{"compound": "ordered AlTe0.25Se0.5S0.25", "system": "sheet, in-plane uniaxial ε = +2%, ⊥ shortest lattice translation", "method": "PBEsol+D3", "remark": "doubtful", "ionization potential (IP) [eV]": 5.28}
{"compound": "GeSc2SeTe3", "space_group": "R3m", "method": "rev-vdW-DF2", "formation enthalpy [eV per atom]": -0.42}
{"compound": "CTiO4", "space_group": "I41/amd", "method": "MACE-MPA-0 (machine-learned potential)", "bulk modulus K [GPa]": 187}
{"compound": "LuYLa2O6", "space_group": "P3m1", "system": "(0001)-plane biaxial strain: -1.5%", "method": "DFT-PBEsol", "lattice strain Δd/d0 of the (0001) planes [%]": 1.746}
{"compound": "InGa2Al2P5", "space_group": "Imm2", "method": "vdW-DF-cx", "calculated Eg^dir [eV]": 1.512}
{"compound": "Se (selenium)", "space_group": "P3121", "system": "uniaxial [0001] strain of +2%", "method": "PBE+D3(BJ)", "atomic volume [Å³/atom]": 24.1, "experimental value": "unstrained Se (P3121): volume 27.26 Å³/atom (diffraction)"}
{"compound": "In3PAs2", "space_group": "I-4m2", "system": "(001)-plane biaxial strain: +1.5%", "method": "GFN1-xTB (tight binding)", "lowest optical phonon frequency at Γ (imaginary shown as negative) [cm-1]": 27.28}
{"compound": "MnFeBiSrO6", "space_group": "R3", "method": "DFT-PBE", "net magnetic moment μ [μB per atom]": 0.80}